DFT results

1. TiW₇ [Im3̄m]: GGA-PBEsol D_calc 17.78 g cm⁻³, energy relative to competing phases 4 meV atom⁻¹, density of states at the Fermi level 0.35 per eV per atom
2. La₃Mn₄Sn₄(011) [Immm], slab: large: r²SCAN r²SCAN ΔE_ads(N) 0.18 eV, r²SCAN ΔE_ads(O) -1.60 eV, E_ads(N) − E_ads(O) (r2SCAN) 1.79 eV
3. CaGeN2 [Pbca], Na on Ca's site: the study of a defect (r2SCAN, along one configuration coordinate) Huang–Rhys parameter S of the defect center 10.0, RT width of the acceptor PL band 0.491 eV
4. YMoB₃ [P2₁/m]: r²SCAN D_calc 6.27 g cm⁻³, energy relative to competing phases -39 meV atom⁻¹, atomization energy per atom 6.31 eV/atom, density of states at the Fermi level 0.20 per eV per atom
5. MgZrRu2H6 [Fm-3m]: r²SCAN magnetization M 0.0 μB per atom
6. Ge₄TeSe₃(100) [Pmn2₁]: r2SCAN+rVV10 electron affinity at the semilocal level 3.87 eV, semilocal ionization energy 4.54 eV
7. In₂BiTe [P4/mmm]: r2SCAN+rVV10 mean atomic volume 30 Å³/atom
8. Ti3RuPd4 [P4/mmm]: r²SCAN Wulff shape elongation 1, Wulff shape flatness 1.03, percentage of total facet area from the dominant form in the equilibrium morphology 21.2 %, weighted surface energy of the Wulff shape 1.97 J m⁻², formation energy E_f of 5 nm NPs -0.440 eV/atom, particle sphericity from the Wulff construction 0.96
9. FeNi₁₂Ge₃ [P4/mmm]: r²SCAN formation energy -0.2 eV/atom
10. Y₃C₂ [P3̄m1]: r²SCAN mean atomic volume 21 Å³/atom
11. IrCu₃ [Pnma]: r²SCAN compression modulus 203 GPa
12. Pa₂Os₆B [Fm3̄m]: r2SCAN+rVV10 formation energy -0.4 eV/atom
13. VI₂Br [C2/m]: HSE calculated direct band gap 1.47 eV
14. Hf₅GaSn₃ [P6₃/mcm]: r²SCAN compression modulus 124 GPa
15. Ta3Ga2 [P4/mbm]: r2SCAN+rVV10 mean atomic volume 16 Å³/atom
16. LiIn [Fd-3m], (111) surface: GGA-PBEsol work function 3.3 eV
17. Co₄Al₃Ge [Pmmm]: r²SCAN G 115 GPa, elastic modulus 286 GPa
18. Y₆In₂N(311) [Fm3̄m]: r²SCAN surface formation energy 1.2 J m⁻²
19. Mg₈Cd₈OTe₃Se₁₂ [C2]: HSEsol calculated energy gap including spin-orbit interaction 1.70 eV, D_calc 4.73 g cm⁻³, energy relative to competing phases 111 meV atom⁻¹
20. CdTi₄N₃ [P6₃/mmc]: r²SCAN compression modulus 191 GPa
21. ZnGa₄As₄S [R3m]: r2SCAN+rVV10 formation energy -0.5 eV/atom
22. Ce₃CuSi₂ [Pnma]: r2SCAN+rVV10 G 45 GPa, elastic modulus 106 GPa
23. Hg₃In₂Se₆ [R3]: r2SCAN+rVV10 formation energy -0.4 eV/atom
24. ThCr2Si2-type BaNi₂As₂(103): the study of adsorption in BEEF-vdW (on RPBE's structures) standard deviation of the hydrogen adsorption energy over the BEEF-vdW ensemble 0.08 eV, standard deviation of the sulfur adsorption energy over the BEEF-vdW ensemble 0.16 eV, BEEF-vdW ensemble standard deviation of E_ads(H) − E_ads(S) 0.18 eV
25. VFeCo₄Ga₂ [R3̄m]: r²SCAN lowest antisite pair formation energy 0.64 eV
26. TlBi3O4Cl2 [P4/mmm]: HSEsol magnetization M 0.0 μB per atom
27. Suzuki-type Na₆MgCl₈: r2SCAN+rVV10 mean atomic volume 23 Å³/atom
28. CaC₂ [I4/mmm]: r2SCAN+rVV10 mean atomic volume 16 Å³/atom; vs experimental value: CaC2 (P-1): volume = 16.32 Å³/atom (diffraction)
29. CeCu₂Si(131) [Cmcm]: r²SCAN (remark: on (131), C next to Cu, O to Ce and Cu) r²SCAN co-adsorption energy of adjacent CO₂ fragments -2.68 eV
30. Sr₄Bi₃ [I4̄3d]: GGA-PBEsol D_calc 6.42 g cm⁻³, energy relative to competing phases 21 meV atom⁻¹, density of states at the Fermi level 0.82 per eV per atom
31. V₁₆SbSe₁₅ [Cm]: r²SCAN D_calc 5.91 g cm⁻³, atomization energy per atom 4.58 eV/atom, density of states at the Fermi level 0.275 per eV per atom
32. triclinic NiV₂O₆: r2SCAN+rVV10 compression modulus 118 GPa